CTe<sub>2</sub> (Pbcn, #60), ε<sub>biax</sub> = -1.6% in the (001) plane by HSE06+D3 => calculated direct band gap 1.465 eV, hole effective mass (harmonic mean over directions) 0.443 m_0, E<sub>strained</sub> − E<sub>unstrained</sub> 0.671 meV/atom, mean in-plane stress σ<sub>∥</sub> (positive = tensile) -0.124 GPa
C<sub>18</sub>H<sub>16</sub>N<sub>2</sub>O<sub>4</sub> (P-1, #2) by r2SCAN+D3(BJ)-ATM => calculated direct band gap 2.853 eV
COS (R3m, #160) by DSH => calculated direct band gap 8.949 eV
LuSr<sub>2</sub>O<sub>3</sub>F (P4/nmm, #129), constrained to the Sr<sub>2</sub>ScO<sub>3</sub>F lattice by CAM-B3LYP => calculated direct band gap 7.746 eV
Cu<sub>3</sub>AsS<sub>3</sub>Se (Cm, #8), ε<sub>biax</sub> = -1.5% in the (010) plane by HSE (remark: doubtful) => calculated direct band gap 0.733 eV
C18H12 (C2/c) by HISS => calculated direct band gap 3.506 eV, hole effective mass (harmonic mean over directions) 1.811 m_0 [measured: optical gap = 3.3 eV (20 K, transmission EELS)]
CaH<sub>2</sub>S<sub>2</sub> (P-3m1, #164) by revPBE0 => calculated direct band gap 5.850 eV
NaO<sub>2</sub>Cl (C2/c, #15) by v2-sregTM => calculated direct band gap 2.654 eV
CdI<sub>3</sub> (C2, #5), ε<sub>biax</sub> = +1.6% in the (100) plane by DD-r2SCANH => calculated direct band gap 3.611 eV, 50th-percentile optical transition energy 7.374 eV
monoclinic PbSbSe₂I (C2/m), at 1.5 GPa by TASK => calculated direct band gap 1.742 eV
HfZnMgO<sub>4</sub> (Cm, #8) by HSE => calculated direct band gap 4.915 eV, 50th-percentile optical transition energy 11.27 eV
AgScSe<sub>2</sub> (P-3m1, #164), ε<sub>biax</sub> = +2.25% in the (10-10) plane by HSE12 => calculated direct band gap 2.667 eV
Pt<sub>2</sub>HfS<sub>6</sub> (C2/m, #12) by B3PW91 => calculated direct band gap 2.515 eV
HfZrPtS6 (P3m1) by sX-LDA => calculated direct band gap 1.597 eV
Zn<sub>5</sub>MgSTe<sub>3</sub>Se<sub>2</sub> (Pm, #6) by M08-HX => calculated direct band gap 4.263 eV
NbF<sub>5</sub> (P4/n, #85) by DD-r2SCANH => calculated direct band gap 10.27 eV
InB3N2P2, sheet by GFN1-xTB (tight binding) => calculated direct band gap 0.903 eV
Ag<sub>6</sub>Ge<sub>2</sub>O<sub>7</sub> (P2<sub>1</sub>, #4), +1% axial strain in the [001] direction by HSE => calculated direct band gap 1.418 eV, E<sub>strained</sub> − E<sub>unstrained</sub> 0.126 meV/atom, applied uniaxial stress (σ > 0 for tension) 0.277 GPa
C2H7N3O2 (P-1), +2.4% biaxial strain in the (010) plane by PBEsol+D3(BJ) => calculated direct band gap 3.859 eV
Ar (Fm-3m, #225), at 4 gigapascals by HSE06+D3 => calculated direct band gap 10.86 eV, G<sub>H</sub> 7.02 GPa, modulus of elasticity (Hill average) 19.12 GPa, stiffness matrix element C11 27.54 GPa, stiffness matrix element C12 20.70 GPa, stiffness matrix element C44 11.33 GPa [measured: Ar (fcc, Fm-3m) at ambient pressure: band gap = 14.2 eV; Ar (solid, Fm-3m) at ambient pressure: shear modulus = 1 GPa (76.8 K, Hill average of single-crystal elastic constants), Young's modulus = 3.5 GPa (0 K)]
C8H6Te2 (P21/c), at 1 GPa by LDA => calculated direct band gap 1.796 eV
CaWO4 (I41/a) by HSE => calculated direct band gap 5.639 eV, 50th-percentile optical transition energy 10.13 eV
BaCaMg4As4 (Cmmm) by HSE => calculated direct band gap 1.332 eV, 50th-percentile optical transition energy 4.089 eV
YBr<sub>3</sub> (P6<sub>3</sub>/m, #176), constrained to the CeBr<sub>3</sub> lattice by Hartree-Fock => calculated direct band gap 11.15 eV
LiS (P63/mmc), +3% biaxial strain in the (0001) plane by HSE => calculated direct band gap 2.513 eV, hole effective mass (harmonic mean over directions) 0.866 m_0, E<sub>strained</sub> − E<sub>unstrained</sub> 8.810 meV/atom, mean in-plane stress σ<sub>∥</sub> (positive = tensile) 2.758 GPa
InS (P6<sub>3</sub>/mmc, #194), at 2 gigapascals by rev-vdW-DF2 => calculated direct band gap 0.735 eV [measured: InS (orthorhombic, Pnnm) at ambient pressure: smallest direct gap = 2.58 eV (single crystal, 10 K, optical absorption)]
Ga3Al3Sb2PAs3 (Cm), -1.5% uniaxial strain along [100] by HSE => calculated direct band gap 1.748 eV, hole effective mass (harmonic mean over directions) 0.195 m_0, E<sub>strained</sub> − E<sub>unstrained</sub> 1.987 meV/atom, applied uniaxial stress (σ > 0 for tension) -1.692 GPa
ZnHg<sub>2</sub>Cd<sub>3</sub>Se<sub>6</sub> (P3m1, #156) by HSEsol => calculated direct band gap 0.636 eV
ordered Mg<sub>0.5</sub>Zn<sub>0.5</sub>Se (I-42d, #122) by HSE => calculated direct band gap 2.991 eV
PbS (P63mc), +1% biaxial strain in the (0001) plane by HSE => calculated direct band gap 0.726 eV [measured: unstrained PbS (rocksalt, Fm-3m): smallest direct gap = 0.41 eV (300 K)]
He (P6<sub>3</sub>/mmc, #194) by WC => calculated direct band gap 18.20 eV
Ga<sub>4</sub>B<sub>3</sub>As<sub>7</sub> (R3m, #160) by GGA-PBEsol => calculated direct band gap 0.187 eV